Computed values

compound  symmetry  system  expt.  method  remark  result
LiAg2Cd  Fm-3m  (110) surface, 6.9 Å film  -  GGA-PBEsol  -  mean distance to the nearest neighbour 2.719 Å; distance between the film's outermost nuclei 4.691 Å; shortest distance between two atoms 2.631 Å
MoGeSi  I4mm  (110) surface, 6.9 Å film  -  GGA-PBEsol  doubtful: it includes the strain energy of another functional's geometry  surface energy 2.15 J/m²
Mg2ZnCl6  C2/m, no. 12  atomically thin sheet, 2 monolayers  -  HSE06@PBE  -  calculated band gap 6.21 eV
WSeTe  R3m  -  -  PET-MAD-S 1.6 (machine-learned potential)  doubtful: it includes the strain energy of another functional's geometry  formation energy -0.30 eV per atom
Si2C  Imm2  (100) surface, 4.8 Å film  -  GGA-PBE  -  mean distance to the nearest neighbour 1.941 Å; distance between the film's outermost nuclei 4.282 Å; shortest distance between two atoms 1.814 Å
(001) Si surface  -  6.8 Å thick hydrogen-passivated film  -  PET-OMat-S (machine-learned potential)  -  surface energy relative to the bulk and H2 molecules 0.381 J/m²
Ge3C  R3m, no. 160  -  -  AM05  -  density of states within about 0.4 eV of the Fermi level 0.144 states/eV per atom
(10-10) GaSe surface  P63/mmc, no. 194  film thickness 16.3 Å  GaSe (P-6m2): work function = 5.2 eV (ultraviolet photoemission in ultrahigh vacuum)  GGA-PBE  -  work function 4.84 eV
TiVSi4  P21/m  Mo substituting for V, 1 in 4  -  GGA-PBE  -  density of states within about 0.4 eV of the Fermi level 0.497 states/eV per atom
(11-20) CoPdNi surface  P3m1, no. 156  film thickness 3.9 Å  -  GGA-PBEsol  -  surface energy 2.25 J/m²
Ba2ScTaO6  P4/mmm, no. 123  neutral Cu interstitial, 30-atom supercell  undoped Ba2ScTaO6 (Fm-3m): band gap = 4.66 eV (powder, diffuse reflectance)  GGA-PBE  -  calculated widest gap near the Fermi level 1.236 eV; calculated gap between filled and empty levels 0.000 eV
Au2S3  Fdd2, no. 43  -  -  GGA-PBEsol  -  volume 20.4 Å³ per atom
BaTi2As2O  P4/mmm, no. 123  neutral As monovacancy, 24-atom supercell  -  GGA-PBEsol  -  density of states within about 0.4 eV of the Fermi level 0.688 states/eV per atom
Cu2SnS3  Cc  -  formation enthalpy = -263.8 kJ/mol, or -0.4557 eV/atom (powder, measured enthalpy of 2CuS + SnS reaction)  PET-OMat-S (machine-learned potential)  -  formation energy -0.34 eV per atom
(10-10) dhcp Co surface  P63/mmc, no. 194  film thickness 4.3 Å  Co (phase not stated): mean surface energy = 2.282 J/m² (high temperature, printed temperature unit doubtful)  PET-OMat-S (machine-learned potential)  -  surface energy 2.23 J/m²
(001) TiW surface  P21/m, no. 11  film thickness 10.3 Å  -  GGA-PBE  -  density of states within about 0.2 eV of the Fermi level 1.375 states/eV per atom
Cs2Au2Br3Cl3  Fmm2, no. 42  -  -  HSE06@PBE  -  calculated smallest direct gap 1.495 eV
SrPtAs  P63/mmc, no. 194  -  -  r²SCAN  -  formation energy -1.16 eV per atom
HfTaNbC3  P3m1  Na substituting for Hf, 1 in 4  -  GGA-PBE  -  lattice constant a 3.201 Å; lattice constant c 7.889 Å; mean distance from the doped site to its 6 nearest neighbours 2.376 Å; change in volume per atom 0.281 %
Pd  -  substitutional Ag atom, Ag doping level: 12.5%  -  GGA-PBE  doubtful  density of states within about 0.4 eV of the Fermi level 1.339 states/eV per atom
Sr2LaTaAs4  C2/m  (100) surface, 21.4 Å film  -  revPBE  doubtful: it includes the strain energy of another functional's geometry  surface energy 0.99 J/m²
(11-20) ordered In0.5Al0.5P surface  R3m, no. 160  film thickness 4.0 Å  -  LDA  -  surface energy 0.74 J/m²
PbSnO2  P4mm, no. 99  atomically thin sheet, 5 monolayers  -  LDA  -  calculated band gap 0.00 eV
ZrSnS2Se2  Pm, no. 6  -  -  r²SCAN  -  density of states within about 0.2 eV of the Fermi level 0.094 states/eV per atom